tetragonal ordered ZnSe0.5Te0.5 (P-4m2) | DFT (PBE) | volume: 26.5 Å^3/atom
trigonal PtCuSn2 (P-3m1) | DFT (PBEsol) | volume: 19.2 Å^3/atom
WMoN2 (P3m1), at 2 GPa | PET-MAD-S 1.6 (machine-learned potential) | volume: 10.0 Å^3/atom
orthorhombic ordered Ge0.125Si0.875 (Amm2), (100) plane strained biaxially by +0.5% | DFT-LDA | volume: 20.0 Å^3/atom
NaCl-type indium phosphide | GFN1-xTB (tight binding) | volume: 20.1 Å^3/atom [observed: InP (F-43m): volume 25.27 Å³/atom (diffraction)]
CrNbS4 (Cmmm), no spin | DFT (PBEsol) | volume: 17.6 Å^3/atom
Au3AgIn (P3m1), +2% biaxial strain in the (0001) plane | PET-OMat-S (machine-learned potential) | volume: 21.5 Å^3/atom
SiSn (R3m), -1.5% biaxial strain in the (0001) plane | PET-OMat-S (machine-learned potential) | volume: 27.2 Å^3/atom